1. Rb2TeBr2Cl2I2 (space group C2/m), under uniaxial strain of -4.5% in the [010] direction: GW (G0W0@PBEsol) calculated smallest direct gap 3.524 eV
2. C5BCl2MnO5 (space group Fdd2): r2SCAN0 calculated smallest direct gap 6.113 eV
3. calcium niobium sulfide (CaNb2S6) (space group C2/m): TASK calculated smallest direct gap 1.582 eV
4. BiMoN3 (space group Ama2): vdW-DF3-opt2 calculated smallest direct gap 1.199 eV
5. TlPbI2Br (space group Pmmm): r2SCAN calculated smallest direct gap 1.819 eV
6. calcium scandium oxide (Ca3Sc2O6) (space group I4/mmm): mBJ calculated smallest direct gap 4.866 eV
7. Mg5HgS4Se2 (space group P3m1), under biaxial strain of -3% in the (11-20) plane: B1WC calculated smallest direct gap 2.141 eV, median energy of the optical transitions 7.512 eV
8. Ag4Ga4S6TeSe (space group P1): PBEsol calculated smallest direct gap 0.712 eV
9. rubidium lithium selenide (RbLiSe) (space group P4/nmm): PBE0@PBE calculated smallest direct gap 4.163 eV
10. cesium thallium gallium oxide (Cs3Tl2GaO6) (space group C2/m), under biaxial strain of +1.5% in the (010) plane: LDA calculated smallest direct gap 1.277 eV
11. sodium copper vanadium telluride (NaCu2VTe4) (space group P-42m): r2SCAN calculated smallest direct gap 0.803 eV
12. chalcopyrite CdSiP2, +1.5% (001) biaxial strain, out-of-plane dimension fixed: OFR2 calculated smallest direct gap 1.407 eV [expt.: unstrained CdSiP2 (I-42d): smallest direct gap = 2.71 eV (300 K, reflectance spectra)]
13. CaH2F4 (space group Fddd): LDA calculated smallest direct gap 7.345 eV
14. yttrium nickel oxide (Y2Ni2O7) (space group Fd-3m): HISS calculated smallest direct gap 2.359 eV, shear modulus (Hill average) 137.7 GPa, Young's modulus (Hill average) 345.1 GPa, elastic constant C11 394.2 GPa, elastic constant C12 151.7 GPa, elastic constant C44 150.0 GPa
15. wurtzite GaAs (space group P63mc), +1.5% biaxial strain in the (11-20) plane: MN15 calculated smallest direct gap 2.353 eV [expt.: unstrained GaAs (F-43m): band gap = 1.4 eV (300 K)]
16. Mg2YBiO6 (space group R3): PBEsol calculated smallest direct gap 2.102 eV
17. sodium silver thallium fluoride (Na2AgTlF6) (space group R3), at p = 7.5 GPa: HSE06 calculated smallest direct gap 2.813 eV
18. HgZnSi2O6 (space group P3m1): B3LYP calculated smallest direct gap 1.480 eV, median energy of the optical transitions 9.076 eV
19. aluminum hafnium oxide (Al2Hf2O7) (space group C2/m): r2SCAN50 calculated smallest direct gap 8.597 eV
20. magnesium mercury sulfide (MgHg2S3) (space group Cc): PBEsol calculated smallest direct gap 0.615 eV
21. YTeS (space group Cm), fixed YSeS cell: HSE06 calculated smallest direct gap 2.097 eV
22. LaTaO4 (space group Pbca), +2.4% biaxial strain in the (001) plane, other dimensions held: PBEsol calculated smallest direct gap 2.881 eV
23. tantalum niobium oxide (Ta3NbO6) (space group P-1), under uniaxial strain of +1.2% in the [100] direction: HSE06 calculated smallest direct gap 1.028 eV
24. Sr2SeI2 (space group R-3m): DD-RSH-CAM calculated smallest direct gap 5.402 eV
25. C3H9ClGe (space group P21/m), on the lattice of C3H9ClSi: CAM-B3LYP calculated smallest direct gap 9.795 eV
26. CuAgGa4As2Te4 (space group C222), at p = 2 GPa: HSE06 calculated smallest direct gap 0.868 eV
27. alpha-Na2UO4: HSE06 calculated smallest direct gap 3.890 eV
28. macedonite (PbTiO3), +0.75% [110]/[001] shear strain: HSE06 calculated smallest direct gap 3.959 eV, hole mass (harmonic mean over directions) 0.549 m_e, energy relative to the unstrained cell 0.105 meV/atom, shear stress 0.341 GPa
29. 8H-SiC (space group P63mc): r2SCAN calculated smallest direct gap 3.287 eV [expt.: SiC (3C, F-43m): smallest direct gap = 6.0 eV (298 K)]
30. Cd6OTe5 (space group P3m1): HSE06 calculated smallest direct gap 0.844 eV
31. thiogallate-type CdAl2Se4, +1.6% (001) biaxial strain, out-of-plane dimension fixed: HSE06@PBE calculated smallest direct gap 2.831 eV [expt.: unstrained CdAl2Se4 (I-4): band gap = 3.08 eV (13 K, optical energy gap)]
32. C7H5NO5 (space group P-1), under biaxial strain of -1.5% in the (001) plane: HSE06+D3 calculated smallest direct gap 3.580 eV